DFT results

α-B2O3 (space group P3121); r²SCANh; volume: 9 Å³ per atom [experimental value: volume 9.05 Å³/atom (diffraction)]
monoclinic SmPtGeBr7 (space group P2_1/m); r²SCAN+rVV10; density: 5.19 g/cm³; energy above competing phases: 46 meV/atom
tetragonal ZnTi2GeS6 (space group I4_1/amd); r2SCAN; net moment: 0.0 μB per atom
rhombohedral As2Te2Se (space group R-3m); r²SCAN+rVV10; volume: 27 Å³ per atom
tetragonal Sr8YV3O16 (space group I4/m); r²SCAN+U; volume: 14 Å³ per atom
R8 Ge (space group R-3); r2SCAN; bulk modulus: 65 GPa [experimental value: Ge (diamond, Fd-3m): bulk modulus 74.9 GPa (0 K)]
tetragonal Mn4Ni3Cu8Au (space group P4mm); r2SCAN; largest atomic moment: 3.70 μB; magnetisation: 0.00 T; size of the spin polarisation at Fermi level: 0.00 %; lead of parallel spins over the best other order: -70 meV per magnetic atom
monoclinic Er2LuC2 (space group P2_1/m); r2SCAN (remark: 4f moments left out; the magnetic order is undecided); net moment: 0.2 μB per atom